Crystal, Space group, Case, Functional, Remark, Result, lab value
RbCuMnS2, I-4m2, -, hybrid DFT (HSE06), -, ρ 3.980 g/cc; ⟨dNN⟩ 2.656 angstrom; average distance between S and its 4 nearest neighbours 2.440 angstrom, -
Ga3Rh2Sr2, C2/m, "Ni_Rh center, substitution level 1/8", DFT (r2SCAN), -, average nearest-neighbor distance at the 5-coordinate dopant site 2.498 angstrom; lattice volume change on a per-atom basis -0.599 %, -
Pd2AuSi4, R-3m, "neutral Pd vacancy, 28-atom cell", hybrid DFT (HSE06), -, DOS within ~0.4 eV of EF 0.274 states/eV per atom, -
W2S3Te, -, sheet, DFT (r2SCAN), doubtful, electron affinity χ 4.36 eV, -
Ga3Co4Fe, P4/mmm, "Ni_Fe center, substitution level 1/4", PET-OMat-S (machine-learned potential), -, substitutional energy 0.47 eV, -
Ir5Mn, Cmmm, -, SevenNet-l3i5 (machine-learned potential), -, Voigt–Reuss–Hill shear modulus 123.7 GPa; Hill-averaged Young's modulus 325.7 GPa; polycrystalline Poisson's ratio ν (Hill average) 0.317; polycrystalline P-wave velocity 4.813 km s⁻¹; polycrystalline transverse sound velocity 2.494 km s⁻¹; θD from the mean sound velocity 343.7 K, -
GaCdSbSe, R3m, -, hybrid DFT (HSE06), -, calculated bandgap energy 0.88 eV, -
Cu4PdNiSi2, Cmmm, -, DFT (r2SCAN), -, DOS within ~0.4 eV of EF 0.335 states/eV per atom; mixing energy relative to NiCu2Si and PdCu2Si in the I4/mmm structure 16.78 meV atom⁻¹, -
(110) LaSO surface, Cmce, film thickness 8.0 Å, DFT (r2SCAN), -, calculated bandgap energy 2.33 eV, "bulk LaSO (Cmce): band gap 2.56 eV (powder, diffuse reflectance)"
CaPtSb, Pnma, "Si substituting for Sb, 1 in 8", r2SCAN+SOC, doubtful: it includes the strain energy of another functional's geometry, substitutional energy 0.12 eV, -
(001) Mo2Nb surface, I4/mmm, film thickness 9.5 Å, hybrid DFT (HSE06), doubtful: it includes the strain energy of another functional's geometry, surface energy per unit area 4.24 J/m^2, -
W3Cr3B8, P-1, -, MACE-MPA-0 (machine-learned potential), -, heat of formation -0.36 eV per atom, -
SnCs2Br3ClI2, Fmm2, -, SCAN+rVV10, doubtful, direction-averaged hole mass mh (harmonic mean) 1.102 m₀, -
Mo2W2Ta3P7, P3m1, -, DFT (PBEsol), -, DOS within ~0.4 eV of EF 0.350 states/eV per atom, -
Si2Ge, P43212, -, DFT (PBEsol), -, bulk elastic modulus 71 GPa, -
Zr4Al4TeSe3, I4mm, -, SCAN+rVV10, -, DOS within ~0.4 eV of EF 0.662 states/eV per atom, -
RbCsHCl, R3m, -, SevenNet-l3i5 (machine-learned potential), -, heat of formation -1.07 eV per atom, -
La6CSb2, -, "(111) film, about 12 Å thick (on the ordered crystal's own axes), with Y for the outermost La", HSE12s, -, DOS within ~0.2 eV of EF 0.810 states/eV per atom, -
Ni3PdGeSi3, R3, "Zn_Pd center, substitution level 1/4", DFT (PBEsol), -, substitutional energy 2.11 eV, -
InPd2Ti, P63/mmc, -, PET-MAD-S 1.6 (machine-learned potential), -, bulk elastic modulus 132 GPa, -
(10-10) NiPd5 surface, R32, film thickness 8.1 Å, hybrid DFT (HSE06), -, DOS within ~0.2 eV of EF 0.425 states/eV per atom; spin polarization P close to the Fermi level -45.74 %; maximum site-projected spin moment 1.585 μB, -
RuNi3Si2, Pmc21, -, DFT (r2SCAN), -, cell volume per atom 11.5 Å3/atom, -
GaV3C, Cmcm, -, HSE12, -, calculated bandgap energy 0.00 eV, -
(110) AlAg2Ti surface, P4/mmm, film thickness 8.4 Å, DFT (r2SCAN), -, vacuum work function 4.26 eV, -
Al2Fe5MnNb4, Amm2, -, DFT (r2SCAN), -, average distance between Fe and its 12 nearest neighbours 2.661 angstrom, -
MoVC, P3m1, -, SevenNet-l3i5 (machine-learned potential), -, heat of formation -0.30 eV per atom, -
AgNCO, P21/m, "Be_N center, substitution level 1/12", rVV10, -, calculated width of the largest electronic gap close to EF 1.031 eV; calculated E_LUMO − E_HOMO 0.466 eV, -
(100) Sn5Mo surface, I4/mcm, film thickness 7.1 Å, hybrid DFT (HSE06), -, calculated bandgap energy 0.00 eV, -
Hf3Pt2PdZnIn2, Amm2, -, DFT (r2SCAN), -, unit-cell parameter a 3.434 angstrom; b-axis length 12.95 angstrom; unit-cell parameter c 7.437 angstrom; ρ 13.33 g/cc; ⟨dNN⟩ 2.690 angstrom; shortest nearest-neighbor distance 2.559 angstrom, -
SnZrHfS2Se4, Cm, -, r2SCAN+D3(BJ), -, average distance between Hf and its 6 nearest neighbours 2.633 angstrom; average distance between Zr and its 6 nearest neighbours 2.657 angstrom, -
MgMnSi, P4/nmm, "(100) surface, 9.5 Å film", BEEF-vdW, -, magnetic moment 0.67 μB/atom, -
ZrWCoSi2, I-4m2, "(100) surface, 5.6 Å film", HISS, -, magnetic moment 0.49 μB/atom, -